Computed values

Q: What does PBE give for wurtzite BeSe (P63mc)?
A: The volume is 17 Å³/atom.

Task: estimate the r2SCAN result for Li2MnN2 (lithium manganese nitride) (P-3m1).
Answer: volume 8 Å³/atom

Q: What does PBEsol give for KCoF3 (potassium cobalt fluoride) (P4/mmm) (+0.8% uniaxial strain along [110])?
A: The volume is 13 Å³/atom.
Experiment gives unstrained KCoF3 (Pm-3m) a volume of 13.49 Å³/atom (diffraction).

Task: estimate the rev-vdW-DF2 result for Ga2NP (P-6m2).
Answer: volume 20 Å³/atom

Task: estimate the PET-OMAD-S (machine-learned potential) result for C1 N1 Zr2 (R-3m) (-1.5% biaxial strain in the (0001) plane).
Answer: volume 12 Å³/atom

Task: estimate the PET-OMat-S (machine-learned potential) result for ordered Sn0.5Ge0.5HfO4 (Cmm2).
Answer: volume 12 Å³/atom

Q: What does SevenNet-0 (machine-learned potential) give for the Hf-Pd compound HfPd5 (F-43m)?
A: The volume is 17 Å³/atom.

Q: What does PET-OMat-S (machine-learned potential) give for YBiCr2O6 (yttrium bismuth chromium oxide) (R3)?
A: The volume is 13 Å³/atom.

Task: estimate the optB88-vdW result for ScSnInC2 (scandium tin indium carbide) (P-4m2).
Answer: volume 21 Å³/atom

Q: What does SevenNet-l3i5 (machine-learned potential) give for KLiBi2O6 (R32)?
A: The volume is 14 Å³/atom.

Q: What does PBEsol give for Mg1 Pb1 S1 Se1 (R3m)?
A: The volume is 23 Å³/atom.

Q: What does PET-OMat-S (machine-learned potential) give for ordered MnS0.5Se0.5 (C2/m)?
A: The volume is 18 Å³/atom.

Task: estimate the GFN1-xTB (tight binding) result for InGaAl4P6 (P3m1).
Answer: volume 22 Å³/atom

Q: What does PBEsol give for ordered InSe0.5S0.5 (Pmn2_1)?
A: The volume is 24 Å³/atom.

Q: What does PBEsol give for ordered Mg0.125Cd0.125Zn0.75O (Cm) (-0.5% biaxial strain in the (001) plane)?
A: The volume is 12 Å³/atom.

Task: estimate the r²SCAN+D3(BJ) result for beta-GaS (P63/mmc) (+3% biaxial strain in the (0001) plane).
Answer: volume 22 Å³/atom
Measurements on unstrained GaS (P63/mmc) find a volume of 21.57 Å³/atom (diffraction).

Q: What does MACE-MPA-0 (machine-learned potential) give for K3MoCl6 (potassium molybdenum chloride) (Fm-3m)?
A: The volume is 32 Å³/atom.

Q: What does PBE give for AgTaP2 (R-3m) (at 10 GPa)?
A: The volume is 16 Å³/atom.

Q: What does PBE+D3 give for wurtzite AlN (P63mc) (+1.6% biaxial strain in the (11-20) plane)?
A: The volume is 11 Å³/atom.
Experimentally, unstrained AlN (P63mc) has a volume of 10.43 Å³/atom (diffraction).

Q: What does MACE-MPA-0 (machine-learned potential) give for the Ti-Ta-Ru-Co compound TiTaRuCo5 (Pmm2) (+1% biaxial strain in the (100) plane)?
A: The volume is 12 Å³/atom.

Task: estimate the r2SCAN result for zinc blende CuCl.
Answer: volume 19 Å³/atom
As measured, it has a volume of 19.90 Å³/atom (diffraction).

Q: What does optB86b-vdW give for Se (Pm-3m)?
A: The volume is 22 Å³/atom.
Measurements on Se (P21/c) find a volume of 28.47 Å³/atom (173 K, diffraction).

Task: estimate the SevenNet-l3i5 (machine-learned potential) result for Ag1 O3 P1 (R3m).
Answer: volume 15 Å³/atom
When Ag1 O3 P1 (P21/c) is measured, the volume is 13.24 Å³/atom (293 K, diffraction).

Task: estimate the PBEsol result for LiBiZr2Se6 (lithium bismuth zirconium selenide) (Pmm2).
Answer: volume 28 Å³/atom